DFT results

Zn3MgCl8 (space group P1, #1) was studied in GGA-PBEsol, where its formation energy per atom equals -1.32 eV per atom.
zinc-blende gallium phosphide(110) (13.5 Å film) was studied in HSE06@PBE, where its theoretical direct gap E_g,dir equals 2.421 eV. In experiments on bulk GaP (F-43m), the smallest direct gap is 2.89 eV.
Within DFT-LDA, a film, in (110) orientation, of Ni2Ta (about 11 Å thick) is found to have a density of states within about 0.2 eV of the Fermi energy of 0.583 states/eV per atom.
B3NP2(100) (space group Imm2, #44) (4.5 Å film) was studied in GGA-PBEsol, where its work function φ equals 5.65 eV.
A neutral Hf vacancy in HfZr2CN2 (space group P3m1) (24-atom cell, from the pure elements) was studied in SevenNet-l3i5 (machine-learned potential), where its formation enthalpy equals 5.32 eV.
Within GGA-PBEsol, ZnCdMgTe3 (space group P63mc, #186) is found to have an elastic modulus C13 of 27.41 GPa, an elastic modulus C33 of 75.34 GPa, an elastic modulus C44 of 11.90 GPa, a Poisson's ratio (Hill) of 0.341, a polycrystalline P-wave velocity of 3.464 km/s and a S-wave velocity of the polycrystalline material of 1.701 km/s.
NiCoGeSi(001) (space group P21, #4) (9.2 Å film) was studied in GGA-PBE, where its density of states within about 0.2 eV of the Fermi energy equals 0.484 states/eV per atom.
PbSnPCl (space group P2/m, #10) was studied in PET-OMAD-S (machine-learned potential), where its Hill shear modulus equals 19.24 GPa, its aggregate Young's modulus Y (VRH) equals 50.65 GPa, its highest Gamma-point phonon wavenumber of the calculated cell equals 242.6 cm^-1, its Poisson's ratio (Hill) equals 0.316, its polycrystalline P-wave velocity equals 3.388 km/s and its S-wave velocity of the polycrystalline material equals 1.756 km/s.
Within GGA-PBE, AlIn2AsSb2(11-20) (space group P3m1, #156) (9.0 Å film) is found to have an ionization energy of 4.77 eV.
Within r2SCAN meta-GGA, Cu substituting for Li (site 2 of 2) in Li2ZrTeO6 (space group R3) (1 in 8) is found to have a theoretical largest eigenvalue gap in the neighborhood of the Fermi level of 1.314 eV and a theoretical gap between the highest occupied and lowest unoccupied levels of 1.314 eV. In the lab, undoped Li2ZrTeO6 (R3) shows a band gap of 4.08 eV.
SnCuAg2(010) (space group Pm, #6) (11.5 Å film) was studied in MACE-MPA-0 (machine-learned potential), where its surface formation energy equals 0.61 J/m2.
Sn substituting for Ga (site 3 of 4) in Ga4PbSi (space group R3m) (25% Sn) was studied in DFT-LDA, where its density of states within about 0.4 eV of the Fermi energy equals 0.447 states/eV per atom.